Simulation summary

Calculations on Be at the Ag position in chalcopyrite silver aluminum diselenide (space group I-42d, No. 122) (1 in 8) with r2SCAN+D3(BJ) yield a calculated largest gap near E_F of 1.684 eV and a calculated E_gap (HOMO-LUMO) of 0.000 eV. In experiments on undoped AgAlSe2 (I-42d), the band gap is 2.55 eV.
Calculations on a sheet of TiSn4Se10 with DFT (PBEsol) yield a WF of 5.7 eV.